Computed values

crystal & space group & system & experiment & functional & remark & result \\
\hline
Sn$_3$GeSe$_4$ & Pm & [010] axis strained uniaxially by -1.5% & - & DD-RSH-CAM & - & theoretical E$_g$^dir 1.417 eV \\
tin platinum sulfide (SnPtS$_4$) & Imma & in the unit cell of SnPtSe$_4$ & - & evGW0@r2SCAN & - & theoretical E$_g$^dir 2.149 eV \\
ZnGa$_2$SiN$_4$ & I$\bar{4}$2m & in the unit cell of ZnGa$_2$GeN$_4$ & - & DD-r2SCANH+SOC & - & theoretical E$_g$^dir 4.113 eV \\
corundum-type In$_2$S$_3$ & - & biaxially strained by +1% in the (10$\bar{1}$0) plane & unstrained In2S3 (β, I41/amd): smallest direct gap = 2.03 eV (300 K, optical) & HSE & - & theoretical E$_g$^dir 1.556 eV; strain energy E$_s$ 1.615 meV per atom; mean in-plane stress (negative in compression) 1.168 GPa \\
ScSbO$_4$ & I4$_1$/a & - & - & HISS & - & theoretical E$_g$^dir 5.848 eV \\
BaCa$_2$SeO$_6$ & R$\bar{3}$ & - & - & HSE & - & theoretical E$_g$^dir 4.978 eV \\
rubidium silver telluride (RbAg$_3$Te$_2$) & P$\bar{3}$m1 & biaxially strained by +1.6% in the (0001) plane & - & RS-DDH & - & theoretical E$_g$^dir 3.216 eV \\
AlGaSnI6 & R3 & +1% uniaxial strain along [1-100] & - & LDA & - & theoretical E$_g$^dir 1.975 eV \\
Cu$_2$CdSiSSe$_3$ & Cm & [100] axis strained uniaxially by +1.6% & - & r²SCAN & - & theoretical E$_g$^dir 0.840 eV \\
gallium aluminum antimonide (GaAlSb$_2$) & R3m & biaxially strained by +2.4% in the (0001) plane & - & HSE & - & theoretical E$_g$^dir 0.453 eV \\
rubidium gold telluride (RbAu$_3$Te$_2$) & P$\bar{3}$m1 & - & - & optPBE-vdW & doubtful: it relaxed to a cell whose proportions differ from the given one's by over 8% & theoretical E$_g$^dir 2.258 eV \\
Tl$_3$TeBr & C2/m & biaxially strained by +3% in the (100) plane & - & HSE & - & theoretical E$_g$^dir 1.063 eV; strain energy E$_s$ 3.386 meV per atom; mean in-plane stress (negative in compression) 0.401 GPa \\
calcium aluminum arsenide (CaAl$_2$As$_2$) & R$\bar{3}$m & - & - & r2SCAN0 & - & theoretical E$_g$^dir 2.477 eV \\
scandium gallium nitride (Sc$_4$Ga$_3$N$_7$) & R3m & - & - & vdW-DF3-opt2 & - & theoretical E$_g$^dir 1.198 eV \\
Cs$_2$TeSOF$_4$ & Cm & - & - & OFR2 & - & theoretical E$_g$^dir 2.111 eV \\
tungstenite (WS$_2$) & P6$_3$/mmc & - & smallest direct gap = 1.98 eV (300 K, A exciton transition energy, exciton binding not added) & HSE06+D3(BJ) & - & theoretical E$_g$^dir 2.247 eV \\
Pb$_4$CdSTe$_4$ & R$\bar{3}$m & - & - & HSE & - & theoretical E$_g$^dir 1.090 eV \\
In$_2$Al$_2$AsSb$_3$ & P3m1 & - & - & HSE & - & theoretical E$_g$^dir 0.393 eV \\
rhombohedral InSe & - & pressurized to 4.5 GPa & InSe (rhombohedral, R3m) at ambient pressure: smallest direct gap = 1.35 eV & r2SCAN+D4 & - & theoretical E$_g$^dir 0.986 eV \\
zinc mercury telluride (ZnHg$_3$Te$_4$) & Amm2 & - & - & mBJ & - & theoretical E$_g$^dir 0.392 eV \\
calcium aluminum sulfide (CaAl$_2$S$_4$) & I422 & - & CaAl2S4 (Fddd): band gap = 4.83 eV (single crystal, 13 K, optical absorption) & HSE & - & theoretical E$_g$^dir 4.802 eV \\
CdHg3ZnS5 & R3m & at 0.5 GPa & - & HSE & - & theoretical E$_g$^dir 0.933 eV \\
MgZn$_3$Se$_2$Te$_2$ & P3m1 & - & - & PBEsol0 & - & theoretical E$_g$^dir 2.228 eV \\
copper zinc hafnium sulfide (Cu$_2$ZnHfS$_4$) & I$\bar{4}$2m & - & - & mTASK & - & theoretical E$_g$^dir 1.888 eV \\